CsCl-type neptunium monoarsenide was studied in r²SCAN, where its average DOS within approximately ±0.2 eV of the Fermi level equals 1.065 states/eV per atom, its Fermi velocity averaged over the Fermi surface equals 3.715 10⁵ m/s, its DOS spin polarization near E_F equals 87.32 % and its largest single-site spin moment (m_max) equals 3.897 μB. When NpAs (Fm-3m) is measured, the ordered moment is 2.5 μB (for Np).

Within HSE06, the (110) surface of La5Cu4Zn in P4/mmm (5.1 Å film) is found to have an average DOS within approximately ±0.2 eV of the Fermi level of 0.882 states/eV per atom.

The (100) surface of ZrAuCu in I4mm (5.1 Å film) was studied in r²SCAN+SOC, where its average DOS within approximately ±0.2 eV of the Fermi level equals 0.672 states/eV per atom.

Within HSE06, the (001) ScTi₃ surface in Pmmn, no. 59 (d_slab = 20.9 Å) is found to have an average DOS within approximately ±0.2 eV of the Fermi level of 0.755 states/eV per atom.

Hf₃RhS₆ in R-3, no. 148 was studied in HSE03, where its average DOS within approximately ±0.2 eV of the Fermi level equals 0.453 states/eV per atom.

Within r²SCAN, the (101) Pt₄GaSn surface in P4/mmm, no. 123 (d_slab = 3.4 Å) is found to have an average DOS within approximately ±0.2 eV of the Fermi level of 0.336 states/eV per atom.

The (10-10) surface of SrNiCu2 in R-3m (7.1 Å film) was studied in r²SCAN, where its average DOS within approximately ±0.2 eV of the Fermi level equals 0.541 states/eV per atom.

Within GGA-PBEsol, the (10-10) surface of Ti3Ir2Ge3 in P-62m (18.3 Å film) is found to have an average DOS within approximately ±0.2 eV of the Fermi level of 0.785 states/eV per atom.

Within HSE06, the (110) surface of NiAu4Zn3 in P4/mmm (11.1 Å film) is found to have an average DOS within approximately ±0.2 eV of the Fermi level of 0.260 states/eV per atom.

Within GGA-PBEsol, the (010) ScCoTiSi₂ surface in C2/m, no. 12 (d_slab = 7.7 Å) is found to have an average DOS within approximately ±0.2 eV of the Fermi level of 1.002 states/eV per atom.

the (10-10) VRu₃ surface in P6₃/mmc, no. 194 (d_slab = 14.0 Å) was studied in mBEEF, where its average DOS within approximately ±0.2 eV of the Fermi level equals 1.237 states/eV per atom.

Within GGA-PBEsol, the (001) surface of CrB4 in Pnnm (5.7 Å film) is found to have an average DOS within approximately ±0.2 eV of the Fermi level of 0.505 states/eV per atom.

the (100) ScNb₂Si₂ surface in P4/mbm, no. 127 (d_slab = 13.7 Å) was studied in HSE06, where its average DOS within approximately ±0.2 eV of the Fermi level equals 0.488 states/eV per atom.

Within GGA-PBEsol, Sc5PS4 in Immm is found to have an average DOS within approximately ±0.2 eV of the Fermi level of 0.446 states/eV per atom, a Voigt–Reuss–Hill shear modulus of 61.84 GPa, an isotropic Young's modulus in the Voigt–Reuss–Hill (VRH) scheme of 155.9 GPa, a ν (Hill average) of 0.260, a polycrystalline longitudinal sound velocity of 7.189 km/s and a polycrystalline transverse sound velocity of 4.092 km/s.

Within mBEEF, the (100) Pd₅Au₇ surface in C2/m, no. 12 (d_slab = 19.3 Å) is found to have an average DOS within approximately ±0.2 eV of the Fermi level of 0.549 states/eV per atom.

A 2D slab of NiTa₂S₆ in C2/m, no. 12 (layer count 2) was studied in r²SCAN+D3(BJ), where its average DOS within approximately ±0.2 eV of the Fermi level equals 0.127 states/eV per atom.

Within GGA-PBEsol, the (010) In₃Se₂S₂ surface in C2/m, no. 12 (d_slab = 9.6 Å) is found to have an average DOS within approximately ±0.2 eV of the Fermi level of 0.160 states/eV per atom.

A (110) film of TaMn (about 13 Å thick) was studied in HSE06, where its average DOS within approximately ±0.2 eV of the Fermi level equals 0.366 states/eV per atom.

Within HSEsol, the (110) Mg₃La₄Y surface in P4/mmm, no. 123 (d_slab = 5.4 Å) (remark: doubtful) is found to have an average DOS within approximately ±0.2 eV of the Fermi level of 0.992 states/eV per atom.

the (10-11) MgNi₂In₄ surface in R-3m, no. 166 (d_slab = 11.1 Å) was studied in HSE06, where its average DOS within approximately ±0.2 eV of the Fermi level equals 0.430 states/eV per atom.

the (010) ScZr₂In₃ surface in Cmmm, no. 65 (d_slab = 13.3 Å) was studied in r²SCAN, where its average DOS within approximately ±0.2 eV of the Fermi level equals 1.023 states/eV per atom.

the (001) Ti₂VC₂ surface in C2/m, no. 12 (d_slab = 5.5 Å) was studied in HSE06, where its average DOS within approximately ±0.2 eV of the Fermi level equals 0.532 states/eV per atom.

A sheet of ZrSnTe4 in P2/m (1 layer) was studied in r²SCAN+D3(BJ) (remark: doubtful), where its average DOS within approximately ±0.2 eV of the Fermi level equals 0.252 states/eV per atom.

Within r²SCAN, a (10-10)-cut slab of YZn₂Ga (about 7 Å thick, orientation given in the ordered crystal's axes, with gadolinium in place of the outermost yttrium) is found to have an average DOS within approximately ±0.2 eV of the Fermi level of 0.483 states/eV per atom, a DOS spin polarization near E_F of 24.39 % and a largest single-site spin moment (m_max) of 7.170 μB.

Within HSE06, the (001) surface of Fe3N2 in Pnma (16.5 Å film) is found to have an average DOS within approximately ±0.2 eV of the Fermi level of 0.111 states/eV per atom, a DOS spin polarization near E_F of -55.42 % and a largest single-site spin moment (m_max) of 3.610 μB.

the (10-10) Ti₂Al surface in P6₃/mmc, no. 194 (d_slab = 11.7 Å) was studied in r²SCAN, where its average DOS within approximately ±0.2 eV of the Fermi level equals 1.311 states/eV per atom.

the (100) MgCu₅ surface in C2/m, no. 12 (d_slab = 15.5 Å) was studied in r²SCAN+D3(BJ)-ATM, where its average DOS within approximately ±0.2 eV of the Fermi level equals 0.289 states/eV per atom.

Sr3Pd2Sn3 in C2/m was studied in GGA-PBEsol, where its average DOS within approximately ±0.2 eV of the Fermi level equals 0.502 states/eV per atom, its Voigt–Reuss–Hill shear modulus equals 23.61 GPa, its isotropic Young's modulus in the Voigt–Reuss–Hill (VRH) scheme equals 60.16 GPa, its ν (Hill average) equals 0.274, its polycrystalline longitudinal sound velocity equals 3.459 km/s and its polycrystalline transverse sound velocity equals 1.930 km/s.

Within HSE06, the (010) surface of BaSnBi2 in Cmcm (12.3 Å film) is found to have an average DOS within approximately ±0.2 eV of the Fermi level of 0.273 states/eV per atom.

The (001) surface of ZrRh8Sb2 in Immm (18.2 Å film) was studied in SG4, where its average DOS within approximately ±0.2 eV of the Fermi level equals 0.975 states/eV per atom.

Within vdW-DF-cx, the (100) Pd₇In surface in I4/mmm, no. 139 (d_slab = 7.8 Å) is found to have an average DOS within approximately ±0.2 eV of the Fermi level of 1.320 states/eV per atom.

Within r²SCAN, a (100) film of LaPdAuGe2 (about 9 Å thick (on the ordered crystal's own axes), with Cu for the outermost Au) is found to have an average DOS within approximately ±0.2 eV of the Fermi level of 0.613 states/eV per atom.